Li2CdCoF6 (space group R3) | r2SCAN+U | calculated E<sub>g</sub> 3.43 eV
Hf<sub>2</sub>NiRuSb<sub>2</sub> (space group I-42d, no. 122) | HSE06 hybrid DFT | calculated E<sub>g</sub> 0.76 eV
Ba<sub>3</sub>YGa<sub>2</sub>O<sub>8</sub> (space group C2/m, no. 12) | HSE06 hybrid DFT | calculated E<sub>g</sub> 2.63 eV
Na<sub>2</sub>ZnSe<sub>2</sub> (space group Ibam, no. 72) | HSE06 hybrid DFT | calculated E<sub>g</sub> 2.88 eV [lab value: band gap = 2.9 eV (powder, diffuse reflectance)]
MnSe (space group R-3m, no. 166) | HSE06 hybrid DFT | calculated E<sub>g</sub> 2.14 eV [lab value: MnSe (NaCl type, Fm-3m): band gap = 2.5 eV]
Ba3Sb2Se7 (space group C2/c) | HSE06 hybrid DFT | calculated E<sub>g</sub> 1.98 eV
Sr<sub>2</sub>Y<sub>2</sub>Cu<sub>2</sub>O<sub>7</sub> (space group Ima2, no. 46) | HSE06 hybrid DFT | calculated E<sub>g</sub> 2.88 eV
ScZr<sub>2</sub>SnC (space group P4/mmm, no. 123) | r2SCAN meta-GGA | calculated E<sub>g</sub> 0.00 eV
Fe7O4(PO4)4 (space group P-1) | HSE06 hybrid DFT | calculated E<sub>g</sub> 1.67 eV
K<sub>2</sub>SrThS<sub>4</sub> (space group P2/m, no. 10) | HSE06 hybrid DFT | calculated E<sub>g</sub> 3.24 eV
HgMn(SeO<sub>4</sub>)<sub>2</sub> (space group C2/m, no. 12) | HSE06 hybrid DFT | calculated E<sub>g</sub> 2.27 eV
K<sub>2</sub>MnSe<sub>3</sub> (space group C2/c, no. 15) | HSE06 hybrid DFT | calculated E<sub>g</sub> 0.00 eV
FeTiTe (space group F-43m, no. 216) | HSE06 hybrid DFT | calculated E<sub>g</sub> 2.03 eV
AgTi<sub>2</sub>S<sub>4</sub> (space group C2/m, no. 12) | r2SCAN meta-GGA | calculated E<sub>g</sub> 0.00 eV
YbCl<sub>2</sub> (space group Pbca, no. 61) | r2SCAN meta-GGA | calculated E<sub>g</sub> 1.34 eV
SrPb<sub>2</sub>MgCl<sub>8</sub> (space group P2/m, no. 10) | r2SCAN+rVV10 | calculated E<sub>g</sub> 4.06 eV